Computed values

formula  space group  theory  remark  volume [Å³/atom]  measured
ZrSiO4  Pmn21  SevenNet-0 (machine-learned potential)  -  11  ZrSiO4 (I41/amd): volume 10.94 Å³/atom (diffraction)
SnGeTe3  P-31m  DFT (LDA)  -  30  -
RuNi8  I4/mmm  DFT-HSE06  -  12  -
In4RhSc5  P4/mmm  PET-OMat-S (machine-learned potential)  -  21  -
CdMg2S2Te  Cm  DFT-r2SCAN  -  21  -
Cu2Co  P-6m2  DFT-PBEsol  -  11  -
L12 Ru3Nb  -  DFT-HSE06  -  14  -
Ir8Fe3  C2/m  DFT-PBEsol  -  13  -
CaZnPH  R-3m  PET-OMAD-S (machine-learned potential)  -  16  -
CuAu4  I4/mmm  DFT-r2SCAN  -  16  -
TaScO4  P21  DFT-PBEsol  -  11  -
Cr2Sn3Si  C2  PET-OMat-S (machine-learned potential)  not the ground state; doubtful: it relaxed to a cell whose proportions differ from the given one's by over 8%  20  -
RhU2C2  I4/mmm  CHGNet 0.3.0 (machine-learned potential)  -  15  -
Co2LuY3Mg3  Pm  DFT-HSE06  -  24  -
In4CdSb4S  R3m  DFT-PBEsol  -  33  -
Hf2Zr3BN4  C2/m  DFT-PBEsol  -  12  -
GaInP2  Cmmm  MACE-MPA-0 (machine-learned potential)  -  25  -
RbCsBr2F2  Cmcm  DFT-HSE06  -  30  -
NaLiCuAs  Ama2  SOGGA  -  18  -
LaNbO4  I41/a  DFT-r2SCAN  -  14  LaNbO4 (C2/c): volume 13.95 Å³/atom (diffraction)
MoSc2O6  I-42m  PET-OMAD-S (machine-learned potential)  -  12  -
Pb3Ca2As3O12Cl  P63/m  MACE-MPA-0 (machine-learned potential)  -  16  volume 15.23 Å³/atom (diffraction)
In4AlGaP2Bi4  C222  DFT-r2SCAN  -  32  -
Cu4Ca2GeAs3  P-4m2  DFT-HSE06  -  18  -